DFT results

1T-hafnium(IV) selenide (space group P-3m1) (biaxial ε∥ = +0.75%, (0001) plane) was studied in r²SCAN0, where its theoretical bandgap energy equals 1.85 eV. In experiments on unstrained HfSe2 (P-3m1), the band gap is 1.1 eV. Within r2SCAN meta-GGA, wurtzite CdS (space group P63mc) (+6.75% shear strain between [0001] and [1-100]) is found to have an electron band mass of 0.15 m0. In experiments on unstrained CdS (wurtzite, P63mc), the electron mass is 0.208 m_e. Ba₃Ti₂SnO₉ (space group Cmmm) (-3% biaxial strain parallel to (001), zero out-of-plane strain) was studied in MACE-MPA-0 (machine-learned potential), where its E_strain equals 31.39 meV atom⁻¹ and its mean in-plane normal stress in the tension-positive convention equals -13.56 GPa. Within SevenNet-0 (machine-learned potential), Pd₂NiZn (space group Pmm2) is found to have a wavenumber of the lowest-lying optical phonon at the Brillouin zone centre (negative if imaginary) of 76.83 cm^-1. Ta₄WC₅ (space group I4/m) (uniaxial strain ∥ [001]: +4.5%, transverse dimensions constant) was studied in PET-OMAD-S (machine-learned potential), where its E_strain equals 37.17 meV atom⁻¹ and its uniaxial normal stress (compression negative) equals 22.58 GPa. Within r2SCAN meta-GGA, PtNi₃GeSi₃ (space group Pm) (at 9 GPa) is found to have a mean density of states in a window of roughly ±0.2 eV centred on EF of 0.264 states/eV per atom. Within PBE0@PBE, LiBiO₃ (lithium bismuthate) (space group C2/m) is found to have a theoretical Eg (direct) of 3.173 eV. Experimentally, LiBiO3 (Pccn) has an optical gap of 1.7 eV (diffuse reflectance). φ-AgIn₂ (space group I4/mcm) (biaxial ε∥ = +1.6%, (001) plane) was studied in r2SCAN meta-GGA, where its theoretical density equals 8.234 g/cm3 and its mean distance to the closest neighbouring atom equals 2.927 Å. Y₆ScGaN₈ (space group C2/m) was studied in PET-OMat-S (machine-learned potential), where its G_VRH equals 93.27 GPa, its Young's modulus (Voigt–Reuss–Hill average) equals 233.6 GPa, its Hill-averaged Poisson ratio equals 0.252, its longitudinal acoustic velocity (polycrystalline average) equals 7.005 km s⁻¹, its vt (polycrystal) equals 4.033 km s⁻¹ and its Debye characteristic temperature from elastic data equals 556.4 K. Pt₈Ge₃Si₅ (space group Pm) (biaxial ε∥ = -0.5%, (001) plane) was studied in PET-MAD-S 1.6 (machine-learned potential), where its volume per atom equals 15.6 Å^3/atom. Within MACE-MPA-0 (machine-learned potential), BaPbSn₂O₆ (space group Imm2) is found to have a ΔEf of -1.94 eV atom⁻¹. Within SevenNet-l3i5 (machine-learned potential), Al₅PAs₃Sb (space group R3m) is found to have a G_VRH of 29.72 GPa, a Young's modulus (Voigt–Reuss–Hill average) of 76.86 GPa, a single-crystal elastic constant C11 of 105.8 GPa, a single-crystal elastic constant C12 of 40.74 GPa, a single-crystal elastic constant C13 of 38.09 GPa and a single-crystal elastic constant C33 of 111.8 GPa. InGa₂Sb₃ (space group P6₃mc) was studied in r2SCAN meta-GGA, where its volume per atom equals 31.0 Å^3/atom. Y₃Si₆N₁₁ (space group P4bm) (biaxial ε∥ = +1%, (001) plane) was studied in DFT (PBEsol), where its lattice strain perpendicular to the (001) planes equals -0.361 %. SnMoS₄ (space group P-6m2) was studied in vdW-DF-C09, where its volume per atom equals 19.5 Å^3/atom. Within DFT (PBE), WPI (space group P-6m2) (at 8 GPa) is found to have a mean density of states in a window of roughly ±0.2 eV centred on EF of 0.431 states/eV per atom. Within DFT (PBE), hexagonal diamond elemental silicon is found to have a theoretical bandgap energy of 0.46 eV. In the lab, Si (P63/mmc) shows a band gap of 1.2 eV (4-layer polytype, optical transmission). Within PBE+U, Eu₂SrWO₆ (space group I4/m) is found to have a total magnetic moment per atom of 1.40 Bohr magnetons per atom. SrCeO₃ (strontium cerium oxide) (space group P3m1) (biaxial ε∥ = +0.8%, (0001) plane) was studied in PBE+D3, where its E_strain equals 1.284 meV atom⁻¹ and its mean in-plane normal stress in the tension-positive convention equals 1.758 GPa. Within DFT-LDA, 2H-silver indium oxide (space group P6₃/mmc) (biaxial ε∥ = -2%, (0001) plane) (remark: without LO-TO splitting) is found to have a highest phonon wavenumber at q = 0 (without LO–TO splitting) of 678 cm^-1. Measurements on unstrained AgInO2 (3-layer polytype, R-3m) find a highest zone-centre phonon of 614 cm⁻¹ (powder, Raman). Within WC, Sn₂SSe (space group P4/mmm) (+0.8% uniaxial strain parallel to [100]) is found to have an E_strain of 0.334 meV atom⁻¹ and a uniaxial normal stress (compression negative) of 0.471 GPa. Within DFT (PBEsol), Y₂GeSiO₇ (space group Cm) (remark: without LO-TO splitting) is found to have a highest phonon wavenumber at q = 0 (without LO–TO splitting) of 1010 cm^-1. MoAg (space group P4/mmm) (+2.4% biaxial strain in the (001) plane) was studied in AM05 (remark: doubtful), where its E_strain equals 20.40 meV atom⁻¹. FeCo₉ (space group P-6m2) (at 1.5 GPa) was studied in DFT (PBE), where its lattice constant a equals 2.484 Å, its c-axis length equals 20.24 Å, its theoretical density equals 9.003 g/cm3, its mean distance to the closest neighbouring atom equals 2.465 Å, its minimum first-shell coordination distance d_min of Co equals 2.459 Å and its maximum first-shell bond length around cobalt equals 2.541 Å.